First-principles data

Compound & Space group & System & Theory & Remark & Result & experiment \\
\hline
CsPbBr3 & P4/mbm & -2% uniaxial strain along [001] & PBEsol & - & m_e* 0.20 m0 & - \\
In4Ag4S6TeSe & P1, #1 & - & optB88-vdW & - & harmonic average of the effective mass of holes over crystal directions 0.196 m0 & - \\
Pb3Zn4Te7 & Cm & - & SG4 & doubtful: it includes the strain energy of another functional's geometry & E_form -0.19 eV per atom & - \\
scandium iron oxide ScFeO3 & R-3c, #167 & - & HSE06 & - & computed band-gap energy 2.22 eV & - \\
potassium magnesium arsenide KMg4As3 & P4/mmm, #123 & - & PET-OMat-S (machine-learned potential) & - & lowest zone-center optical phonon frequency (negative if imaginary) 36.21 cm-1 & - \\
intermetallic Cr4Al11 & P-1, #2 & +3.6% uniaxial strain along [100], other dimensions held & PBEsol & - & average nearest-neighbor distance 2.524 Å; smallest first-neighbour distance of aluminum 2.475 Å; longest Al–neighbour distance in the first coordination sphere 3.323 Å & - \\
SnGe2SSe2 & Imm2, #44 & - & revPBE0 & - & computed E_g (direct) 0.757 eV & - \\
intermetallic Mg2CoSn & P6_3/mmc, #194 & -0.5% biaxial strain in the (0001) plane & r2SCAN & - & a-axis length 4.368 Å; lattice constant c 8.666 Å; calculated density 5.247 g/cm3; average nearest-neighbor distance 2.677 Å; smallest first-neighbour distance of magnesium 2.832 Å; longest Mg–neighbour distance in the first coordination sphere 3.002 Å & - \\
barium indium vanadium fluoride BaInVF6 & P3m1, #156 & spins parallel & LDA & - & maximum spin magnetic moment on a single atom 1.798 Bohr magnetons & - \\
Au2SiSe3 & Cc, #9 & - & AK13 & - & computed band-gap energy 1.47 eV & - \\
tin vanadium sulfide SnVS4 & P-3m1, #164 & - & HISS & - & maximum spin magnetic moment on a single atom 1.140 Bohr magnetons & - \\
intermetallic Au3AgIn4 & R3, #146 & - & PBEsol & - & average DOS within approximately ±0.2 eV of the Fermi level 0.277 states/eV per atom & - \\
Cd3Sn2S3Se2 & R3m, #160 & - & HSE06 & - & E_form -0.48 eV per atom & - \\
cesium iron phosphide CsFe2P2 & I4/mmm, #139 & - & PBEsol & - & compression modulus 59 GPa & - \\
Ba4Ga3Si & Pmm2 & - & MACE-MPA-0 (machine-learned potential) & without LO-TO splitting & highest optical phonon frequency at Γ 193 cm-1 & - \\
GaIn3As2Sb2 & Fmm2, #42 & -0.75% biaxial strain in the (001) plane & PBEsol & - & elastic strain energy 0.960 meV/atom; direction-averaged in-plane stress σ_ip (positive for tension) -0.563 GPa & - \\
intermetallic MgPd3 & Pmmn, #59 & at 12 GPa & r2SCAN & - & cell volume per atom 14.3 Å3/atom & - \\
hafnium niobium tin sulfide HfNbSnS6 & Cm, #8 & - & rev-vdW-DF2 & - & E_form -1.09 eV per atom & - \\
Ga2CdZnCu2S6 & P1, #1 & +2.4% biaxial strain in the (001) plane & r2SCAN & doubtful: two programs disagree under PBEsol & elastic strain energy 10.66 meV/atom & - \\
chromium silver selenide Cr3AgSe8 & C2/m, #12 & - & r2SCAN & - & net spin moment 0.31 Bohr magnetons per atom & - \\
Al6GaBN8 & P3m1, #156 & - & PET-OMat-S (machine-learned potential) & - & polycrystalline shear modulus in the Voigt-Reuss-Hill approximation 80.28 GPa; Young's modulus (Voigt–Reuss–Hill average) 211.9 GPa; stiffness matrix element C11 295.5 GPa; stiffness matrix element C12 194.3 GPa; stiffness matrix element C13 95.13 GPa; stiffness matrix element C33 405.1 GPa & - \\
silver sulfide Ag4S3 & I4_1/amd, #141 & - & SOGGA & - & average DOS within approximately ±0.4 eV of the Fermi level 0.391 states/eV per atom & - \\
GeBi4Se7 & P-3m1 & - & r²SCAN+rVV10 & - & harmonic average of the effective mass of holes over crystal directions 0.267 m0 & - \\
AlGa2N2P & P3m1, #156 & - & TM & doubtful: the cell isn't fully relaxed & average DOS within approximately ±0.2 eV of the Fermi level 0.100 states/eV per atom & - \\
TiCs2F2Br4 & C2/m, #12 & - & r2SCAN & - & strong-absorption onset (α = 10 μm⁻¹) 2.307 eV; reflectivity at 589 nm 14.22 %; n(589 nm) 2.209; extinction coefficient k at 589 nm 0.064; n(193 nm) 1.615; extinction coefficient k at 193 nm 0.956 & - \\
intermetallic NbCu3Al & Cmcm, #63 & +1.5% uniaxial strain along [001], other dimensions held & PBEsol & - & average DOS within approximately ±0.2 eV of the Fermi level 0.468 states/eV per atom; elastic strain energy 2.493 meV/atom; σ (uniaxial, tension positive) 3.906 GPa & - \\
Sr2ScRuO6 & C2/m & - & HSE06 & - & a-axis length 9.734 Å; lattice constant b 5.621 Å; lattice constant c 5.659 Å; calculated density 5.489 g/cm3; average nearest-neighbor distance 2.072 Å; interaxial angle β in the conventional cell 125.4 deg & b = 5.627 Å (powder, combined neutron and synchrotron X-ray Rietveld refinement, on the paper's own axes) \\
intermetallic PdSn4 & Ccce, #68 & - & LDA & - & average DOS within approximately ±0.2 eV of the Fermi level 0.318 states/eV per atom & - \\
Co4Pt5Cu & P4/mmm & +1% biaxial strain in the (001) plane & HSE06 & - & net spin moment 1.03 Bohr magnetons per atom & - \\
intermetallic VFe8 & I4/mmm, #139 & -1.5% biaxial strain in the (001) plane & r2SCAN & doubtful & average DOS within approximately ±0.2 eV of the Fermi level 0.437 states/eV per atom; spin polarization near the Fermi level -16.77 %; maximum spin magnetic moment on a single atom 2.470 Bohr magnetons & - \\
Sn4Ge4SeSTe6 & Pm, #6 & -1% biaxial strain in the (001) plane & PBEsol & - & elastic strain energy 1.519 meV/atom; direction-averaged in-plane stress σ_ip (positive for tension) -0.844 GPa & - \\
Pt3Ni4 & Immm & spins ferromagnetic & MS-B86bl & - & average DOS within approximately ±0.4 eV of the Fermi level 1.073 states/eV per atom; spin polarization near the Fermi level -52.66 %; maximum spin magnetic moment on a single atom 0.895 Bohr magnetons & - \\